PET-OMAD-S (machine-learned potential) gives Ga₂Mn₂Y₂B in C2/m, monoclinic (+1% isotropic strain within the (100) plane) a strain energy per atom of 1.870 meV per atom and a mean biaxial stress (tension positive) of 1.708 GPa.
PBEsol+D3(BJ) gives BiPSe₃ in P2₁/m, monoclinic a theoretical band-gap energy of 0.18 eV.
SevenNet-0 (machine-learned potential) gives Pd₅Co₂Mn in Cmmm, orthorhombic a K_0 of 122 GPa.
PBEsol gives CuRh in I4₁/amd, tetragonal an E_form of 0.09 eV atom⁻¹.
SevenNet-l3i5 (machine-learned potential) gives GaAuTeSe in P4mm, tetragonal a min. optical phonon freq. at Γ (imag. as negative) of -65.43 cm⁻¹.
r2SCAN predicts that Pd₉MnTa₂ in I4/mmm, tetragonal (uniaxial strain ε = +1.2% along [100]) (remark: not the ground state) has a near-Fermi-level density of states (DOS, window half-width ≈ 0.4 eV) of 0.496 states/eV per atom, a spin polarization P close to the Fermi level of 6.98 %, a maximum local spin moment of 4.430 Bohr magnetons, a strain energy per atom of 1.638 meV per atom and an axial stress under uniaxial loading (tensile positive) of 2.803 GPa.
HSE06 predicts that Bi₂MgO₆ in P3̄1m, trigonal has a second-order elastic constant C33 of 121.1 GPa, a second-order elastic constant C44 of 47.78 GPa, a Poisson's ratio (Voigt–Reuss–Hill average) of 0.299, a longitudinal wave speed c_L in a polycrystal of 4.770 km s⁻¹, a v_t (polycrystal) of 2.553 km s⁻¹ and an elastic Debye temperature θ_D of 362.6 K.
HSE06 gives caesium hexachloroniobate(V) (CsNbCl₆) in F4̄3m, cubic a theoretical minimum vertical band gap of 3.544 eV, a Hill shear modulus of 1.36 GPa, a Hill Young's modulus E_H of 3.71 GPa, a second-order elastic constant C11 of 5.54 GPa, a second-order elastic constant C12 of 3.78 GPa and a second-order elastic constant C44 of 1.84 GPa.
r2SCAN predicts that NaK₂GeOF₅ in I4mm, tetragonal (+2.25% isotropic strain within the (110) plane) has a CBM effective mass of 0.58 m₀.
PBEsol predicts that CoBaC₂O₆ in R3̄m, rhombohedral (ferromagnetic order) has a near-Fermi-level density of states (DOS, window half-width ≈ 0.4 eV) of 0.329 states/eV per atom, a spin polarization P close to the Fermi level of -99.87 % and a maximum local spin moment of 2.537 Bohr magnetons.
PBEsol predicts that Al₂Hf₅N₃ in R3̄m, rhombohedral has a K_0 of 180 GPa.
TASK predicts that Cu₂AgPSe₄ in P4̄2m, tetragonal (keeping the AgCu₂VSe₄ lattice) has a near-Fermi-level density of states (DOS, window half-width ≈ 0.2 eV) of 0.785 states/eV per atom.
WC gives B20 manganese silicide in P2₁3, cubic (at 15 GPa) a near-Fermi-level density of states (DOS, window half-width ≈ 0.2 eV) of 0.741 states/eV per atom, a spin polarization P close to the Fermi level of -18.64 % and a maximum local spin moment of 0.776 Bohr magnetons. In experiments on MnSi (cubic B20, P213) at ambient pressure, the ordered moment is 0.4 μB (for Mn, 0 K).
rev-vdW-DF2 predicts that Te₂PtS₆ in C2/m, monoclinic has a theoretical band-gap energy of 0.44 eV.
HSE06 gives delta-WN in P-6m2 a theoretical band-gap energy of 0.00 eV.
PET-MAD-S 1.6 (machine-learned potential) predicts that Cd₄SSe₂Te in R3m, rhombohedral has an atomic volume of 23.4 Å^3/atom.
MGGAC predicts that Fe4IrAl5 in P4/mmm has a net magnetization of 0.76 μ_B/atom.
r2SCAN gives Al₄N₂AsSb in Pmm2, orthorhombic (-2% isotropic strain within the (100) plane) a unit-cell edge length b of 7.169 Å and a c-axis lattice parameter of 5.285 Å.
SevenNet-0 (machine-learned potential) gives CuPt₁₂Ti₃ in P4/mmm, tetragonal (keeping the Mn₃Pt₁₂Cu lattice) a K_0 of 235 GPa.
rVV10 predicts that C₆H₁₂AgN₂O₈ in P1̄, triclinic (at 8 GPa) (remark: doubtful: the average over energy may be far from the value at the Fermi level itself, and can even change the other way) has a near-Fermi-level density of states (DOS, window half-width ≈ 0.4 eV) of 0.099 states/eV per atom.
PBEsol predicts that GaPtMg₂O₆ in R3, rhombohedral has a near-Fermi-level density of states (DOS, window half-width ≈ 0.2 eV) of 0.498 states/eV per atom.
LDA predicts that MoS2 in P-6m2 (+3% biaxial strain in the (0001) plane, other dimensions held) has a theoretical band-gap energy of 0.56 eV.
PET-OMat-S (machine-learned potential) gives MnFe₃Si₄ in R3, rhombohedral a second-order elastic constant C44 of 129.8 GPa, a Poisson's ratio (Voigt–Reuss–Hill average) of 0.232, a longitudinal wave speed c_L in a polycrystal of 7.967 km s⁻¹, a v_t (polycrystal) of 4.706 km s⁻¹ and an elastic Debye temperature θ_D of 696.2 K.
HSE06+D3 predicts that Ga₄SeS₃ in Pm, monoclinic has a theoretical density of 4.111 g cm⁻³ and a mean nearest-neighbor separation of 2.348 Å.
AM05 predicts that Pb₂In₆Ba in P4/mmm, tetragonal has a near-Fermi-level density of states (DOS, window half-width ≈ 0.2 eV) of 0.587 states/eV per atom.
HSE06 gives Hf₃SSe₂Te₃ in P3m1, trigonal (biaxially strained by +1.6% in the (0001) plane, cell otherwise fixed) a near-Fermi-level density of states (DOS, window half-width ≈ 0.2 eV) of 0.099 states/eV per atom.
PET-OMat-S (machine-learned potential) predicts that V4Mn5 in I4/mmm has an atomic volume of 11.8 Å^3/atom.
r2SCAN+rVV10 gives SnGeO₂ in Pc, monoclinic (+1% isotropic strain within the (010) plane) an onset energy of strong light absorption (abs. coeff. 10/μm) of 3.204 eV, a reflectance at 589 nm of 21.23 %, a n(589 nm) of 2.709, an imaginary part of the refractive index at 589 nm of 0.011, a n(193 nm) of 1.634 and an imaginary part of the refractive index at 193 nm of 1.267.
r2SCAN predicts that Ni₂Au₄VTa in C222, orthorhombic (keeping the TaVPt₄Ni₂ lattice) has a near-Fermi-level density of states (DOS, window half-width ≈ 0.2 eV) of 0.595 states/eV per atom, a spin polarization P close to the Fermi level of 37.20 % and a maximum local spin moment of 2.101 Bohr magnetons.
GAM predicts that TaZrTiSe₆ in P3m1, trigonal (-3% isotropic strain within the (0001) plane) has a near-Fermi-level density of states (DOS, window half-width ≈ 0.2 eV) of 0.394 states/eV per atom.
r2SCAN predicts that Ga₂Zn₃Ni₃ in Pmmm, orthorhombic has an E_form of -0.22 eV atom⁻¹.
PBEsol predicts that Cs2LiMnCl6 in Fm-3m has an E_form of -1.63 eV atom⁻¹.